HfTiO4 (I-4m2), (001)-plane biaxial strain: +0.8%
functional: RPBE
computed lowest direct bandgap: 2.638 eV

CsRbBiTlCl6 (F-43m)
functional: PBE0
computed lowest direct bandgap: 3.136 eV

corundum-type Mg4Ta2O9
functional: HSE06@PBE
computed lowest direct bandgap: 6.183 eV

In3GaN4 (P3m1)
functional: LDA
remark: doubtful: the gap is so narrow that the bands may be crossed or inverted
computed lowest direct bandgap: 0.120 eV

chalcopyrite ZnSnAs2
functional: HSE
computed lowest direct bandgap: 0.735 eV
experiment: band gap = 0.73 eV

AlGa4As5 (I-4)
functional: GW (G0W0 from PBE)
computed lowest direct bandgap: 1.559 eV
experiment: Al0.2Ga0.8As (alloy, F-43m): band gap = 1.76 eV (film, low temperature, -400 mV bias, photocurrent onset)

Sn3GeO4, 2D slab
functional: HSE06@PBE
computed lowest direct bandgap: 3.698 eV

alpha-quartz SiO2 (P3121), -3% biaxial strain in the (0001) plane
functional: GGA-PBE
computed lowest direct bandgap: 6.152 eV
experiment: unstrained SiO2 (P42/mnm): optical gap = 8.75 eV (single crystal, 290 K, optical absorption threshold)

Na3BaLuSe4 (P-43m), +1.5% uniaxial deformation along [001], cell otherwise fixed
functional: HSE06@PBE
computed lowest direct bandgap: 3.374 eV

gamma-GaSe, +1.5% biaxial strain in (0001), no Poisson relaxation
functional: PBE+D3(BJ)
computed lowest direct bandgap: 0.506 eV
experiment: unstrained GaSe (R3m): band gap = 2.0 eV

Al3B5N8 (Pmm2)
functional: r²SCAN
computed lowest direct bandgap: 3.550 eV

AgTaS3 (R3c)
functional: vdW-DF-cx
computed lowest direct bandgap: 0.930 eV